Calculated properties

When a two-dimensional (2D) nanosheet of Janus SnSSe (2L) is calculated with HSE06@PBE, the calculated band gap is 1.5 eV. When SnSSe (alloy, P-3m1) is measured, the band gap is 1.59 eV (nanostructure, diffuse reflectance).

We ran LDA on the (100) monoclinic ordered Si1.5Ge0.5C surface (space group C2, monoclinic) (15.2 Å thick) (remark: doubtful: the gap is so narrow that the bands may be crossed or inverted) and found that its calculated band gap is 0.0 eV.